DFT results

HSE12s+SOC run on SrZn4Ge3 [P4/mmm] finished: mean density of states in a window of roughly ±0.2 eV centred on E_F = 0.133 states/eV per atom
hybrid DFT (HSE06) run on LiPtPd2 [P4/mmm, tetragonal] finished: mean density of states in a window of roughly ±0.2 eV centred on E_F = 0.602 states/eV per atom, average Fermi velocity = 4.597 10⁵ m/s, G_H = 48.96 GPa, Young's modulus (Voigt–Reuss–Hill average) = 132.0 GPa, elastic stiffness coefficient c11 = 190.5 GPa, elastic stiffness coefficient c12 = 93.01 GPa
DFT-PBEsol run on La6O6SeS2 [P-31m, trigonal], on the lattice of Yb6O6SeS2 finished: bulk elastic modulus = 273 GPa
DFT (LDA) run on TlGaSTe [P3m1, trigonal], +2% biaxial strain in the (0001) plane finished: mean density of states in a window of roughly ±0.2 eV centred on E_F = 0.093 states/eV per atom
SCAN+rVV10 run on Sn2C3Si3 [Amm2, orthorhombic] finished: V/N = 15 Å³ per atom
HISS run on RbCl2 [I4/mmm, tetragonal], +1.5% biaxial strain in the (110) plane finished: electron effective mass m* = 1.38 m₀
DFT-PBEsol run on MoCr5 [Cmmm, orthorhombic] finished: mean density of states in a window of roughly ±0.2 eV centred on E_F = 0.698 states/eV per atom
DFT-PBEsol run on Ir2CuAl [P4/mmm, tetragonal] finished: lowest optical phonon frequency at Γ (imaginary shown as negative) = 72.49 cm-1
SCAN run on Ge2Cd2STe3 [P4/mmm, tetragonal] finished: mean density of states in a window of roughly ±0.2 eV centred on E_F = 0.199 states/eV per atom
hybrid DFT (HSE06) run on Ca3Sc4O9 [R3, rhombohedral] finished: electron effective mass m* = 2.05 m₀
rVV10 run on fcc Ar [Fm-3m] finished: V/N = 34 Å³ per atom
MS-PBEl run on Ag [Fm-3m, cubic], +1.5% biaxial strain in the (111) plane finished: computed E_g = 0.0 eV; vs observed: unstrained Ag (Fm-3m): band gap = 0 eV (a metal, no gap)
PBEsol+SOC run on Li3YSb2 [P-3m1, trigonal] finished: mean density of states in a window of roughly ±0.2 eV centred on E_F = 0.079 states/eV per atom
HSE12s run on BaZnSb2 [P4/nmm, tetragonal] finished: computed E_g = 0.0 eV
r2SCAN+rVV10 run on MnGe [P6/mmm, hexagonal], no spin finished: mean density of states in a window of roughly ±0.4 eV centred on E_F = 1.405 states/eV per atom, ΔE vs. FM start = 661.3 meV per Mn atom
rev-vdW-DF2 run on Ge6SnSe8 [R-3, rhombohedral] finished: formation enthalpy = -0.2 eV atom⁻¹
DFT (r2SCAN) run on PdTaF6 [Fm-3m, cubic] finished: cell length a = 8.582 Å, mass per unit volume = 4.218 g/cm3, mean nearest-neighbour distance = 1.967 Å, minimum first-shell distance around F = 1.908 Å, d_max from F to its first coordination shell = 1.908 Å
MACE-MPA-0 (machine-learned potential) run on SrTaBiO6 [P312, trigonal] finished: V/N = 16 Å³ per atom
DFT-PBEsol run on HgGeSe [C2/m] finished: V/N = 26 Å³ per atom
DFT (r2SCAN) run on Y2PdSi [P21/m, monoclinic] finished: V/N = 23 Å³ per atom
HSE06@PBE run on ordered Zr0.75Hf0.25O2 [Pmm2, orthorhombic], +3% shear strain between [100] and [010] finished: computed direct gap E_g,dir = 6.122 eV
BLYP run on Lu2AuCu [Pmc21, orthorhombic] finished: mean density of states in a window of roughly ±0.2 eV centred on E_F = 0.772 states/eV per atom
hybrid DFT (HSE06) run on ZrVSi2O7 [C2, monoclinic], spins ferromagnetic finished: largest local spin magnetic moment μ_spin = 2.664 μ_B
DFT (r2SCAN) run on NaMnSb2 [P4/nmm, tetragonal] (remark: doubtful) finished: unit cell dimension c = 11.95 Å
MACE-MPA-0 (machine-learned potential) run on Hf3VCo4 [P4/mmm, tetragonal] finished: lowest optical phonon frequency at Γ (imaginary shown as negative) = 48.15 cm-1
hybrid DFT (HSE06) run on MgLaYAl [P4/nmm] (remark: doubtful: it includes the strain energy of another functional's geometry) finished: configurational energy (F-43m ordering taken as zero) = 22.21 meV atom⁻¹
r2SCAN+rVV10 run on Nb8Te3 [R-3m] finished: mean density of states in a window of roughly ±0.4 eV centred on E_F = 0.924 states/eV per atom
PBEsol+DMFT run on Mn3Cu2Cd3 [Immm, orthorhombic] finished: computed E_g = 0.0 eV
hybrid DFT (HSE06) run on CrSbBi [C2/m, monoclinic] finished: mean density of states in a window of roughly ±0.2 eV centred on E_F = 0.419 states/eV per atom
DFT (r2SCAN) run on ZrSi2 [Cmcm, orthorhombic], +0.75% uniaxial strain along [100] finished: cell length a = 3.716 Å, length of lattice vector b = 14.84 Å, unit cell dimension c = 3.659 Å, mass per unit volume = 4.853 g/cm3, mean nearest-neighbour distance = 2.575 Å, minimum first-shell distance around Zr = 2.728 Å; vs observed: ZrSi2 (Cmcm): a = 3.698, b = 14.761, c = 3.665 Å (X-ray powder diffraction, on the paper's own axes); unstrained ZrSi2 (orthorhombic, Cmcm): density = 4.88 g/cm³ (theoretical density)
DFT (r2SCAN) run on Zr4Cu3Ni5Sn4 [P-43m, cubic] finished: mass per unit volume = 8.743 g/cm3, mean nearest-neighbour distance = 2.723 Å, cell length a = 6.312 Å, ⟨d_NN⟩ (Cu site, 8-fold coordination) = 2.740 Å
hybrid DFT (HSE06) run on NiIn5 [P4/mmm, tetragonal] finished: computed E_g = 0.0 eV